{"formula": "ordered AlSnSe1.5S0.5", "sg": "Fmm2", "case": "ε_[010] = -3%, uniaxial", "xc": "r2SCAN", "remark": "without LO-TO splitting", "highest zone-center phonon frequency [cm-1]": 448}
{"formula": "HfPtAgCu", "sg": "I-4m2", "xc": "PET-MAD-S 1.6 (machine-learned potential)", "formation energy [eV/atom]": -0.44}
{"formula": "barium copper silicide (BaCu3Si)", "sg": "R3m", "xc": "PET-MAD-S 1.6 (machine-learned potential)", "remark": "doubtful: the cell isn't fully relaxed", "elastic constant C11 [GPa]": 102.7, "elastic constant C12 [GPa]": 75.80, "elastic constant C13 [GPa]": 48.14, "elastic constant C33 [GPa]": 100.2, "elastic constant C44 [GPa]": -84.02}
{"formula": "copper chromium selenide (CuCrSe2)", "sg": "R3m", "xc": "r²SCAN+rVV10", "volume [Å³/atom]": 18.8, "lab value": "volume = 18.89 Å³/atom (diffraction)"}